compound	symmetry	case	method	remark	calculated direct band gap [eV]	observed
Al2TaNbO8	I-4	-	GGA-PBE	-	3.066	-
rhombohedral Zn2Cd2SeTe3	R3m, #160	-2.4% biaxial strain in the (0001) plane	GGA-PBE	-	0.371	-
wurtzite AlN	P63mc	on the lattice of WN	GGA-PBEsol	-	0.983	unstrained AlN (wurtzite, P63mc): band gap 6.0 eV (300 K)
monoclinic HfZr2TiO8	Pm, #6	-0.75% biaxial strain in the (100) plane	GGA-PBE	-	3.092	-
tetragonal BaZnSbF	P4/nmm, #129	on the lattice of BaZnAsF	HSE03	-	0.190	-
trigonal CdZnSSe	P3m1, #156	-1.5% biaxial strain in the (0001) plane	DFT-LDA	-	0.496	Cd0.5Zn0.5S0.5Se0.5 (wurtzite, P63mc): band gap 2.43 eV (film, 300 K, optical transmission)
tetragonal hafnium(IV) silicate	I41md, #109	-	optB88-vdW	-	3.238	-
trigonal ordered Ga0.625Al0.375Se	P3m1, #156	+3% biaxial strain in the (0001) plane, other dimensions held	PBE+D3	-	0.626	-
α-tellurium(IV) oxide	-	-	HSE06@PBE	-	3.979	smallest direct gap 3.79 eV (alpha-TeO2 (paratellurite), powder, diffuse reflectance spectroscopy)
Ga2SeS	P-6m2	-	HSE06@PBE	-	1.797	-
trigonal lanthanum yttriate	P3m1, #156	-	mBJ	-	5.038	-
orthorhombic Cd2Zn2S3Se	Pmm2, #25	-	GGA-PBE	-	1.260	-
orthorhombic ordered MoSe0.5Te1.5	Imm2, #44	-1% biaxial strain in the (010) plane	DFT-LDA	-	0.831	-
trigonal In5AlP3As3	P3m1, #156	+5.4% shear strain between [11-20] and [1-100]	DFT-LDA	doubtful: the gap is so narrow that the bands may be crossed or inverted	0.081	-
rhombohedral ordered Mg0.5Zn0.5O	R-3m, #166	+2% uniaxial strain along [1-100], other dimensions held	GGA-PBEsol	-	2.715	Mg0.5Zn0.5O (alloy, P63mc): band gap 4.5 eV (film)
trigonal TiSSe	P3m1, #156	on the lattice of HfSSe	HSEsol	-	0.977	-
zinc blende indium monophosphide	-	-3% biaxial strain in the (001) plane	GW (G0W0@PBE)	-	1.253	unstrained InP (zinc-blende, F-43m): band gap 1.29 eV
double perovskite Ba2ScNbO6	Fm-3m	-	GGA-PBEsol	-	2.745	-
monoclinic In7P4As3	Cm, #8	+2.4% biaxial strain in the (001) plane	PBE0	doubtful: the step to a band edge, which was taken from another method's bands, may not hold here	1.146	-
trigonal tellurium	-	-	HSE06 hybrid DFT	-	0.632	band gap 0.33 eV
orthorhombic Ba2SrHf3O9	Cmmm, #65	at 20 GPa	GGA-PBEsol	-	3.770	-
SiC	P3m1	+1.5% biaxial strain in the (0001) plane, other dimensions held	PBE0@PBE	-	4.538	unstrained SiC (3C, F-43m): smallest direct gap 5.8 eV (X5v-X1c critical point transition, assigned with band calculation, reflectivity)
tetragonal HfZrGe2O8	I-4, #82	+0.8% biaxial strain in the (001) plane	GGA-PBE	-	3.808	-
monoclinic CuGaSi2O6	C2/c, #15	-	GGA-PBE	-	1.985	-
orthorhombic hafnium germanate	Cmmm, #65	on the lattice of TiGeO4	HSE06 hybrid DFT	-	3.646	-
hexagonal InTaC2	P63mc, #186	-	GGA-PBE	-	1.101	-
tetragonal InGa2P3	I-4m2, #119	-	HSE03	-	1.948	-
tetragonal ordered AlP0.75As0.25	P-4m2, #115	+1.5% biaxial strain in the (001) plane	GW (G0W0@PBEsol)	-	2.014	-
Ga4PAs3	I-42m	-4.5% biaxial strain in the (001) plane	PW91	-	0.625	Ga4PAs3 (alloy, F-43m): band gap 1.72 eV (film, photoluminescence)
trigonal Y3Sc2GaN6	P3m1, #156	-	revPBE	-	0.951	-
tetragonal yttrium oxide chloride	P4/nmm, #129	-	GW (G0W0@PBE)	-	6.881	-
tetragonal InYAl2N4	P-42m, #111	+1.5% biaxial strain in the (110) plane, other dimensions held	GGA-PBEsol	-	1.599	-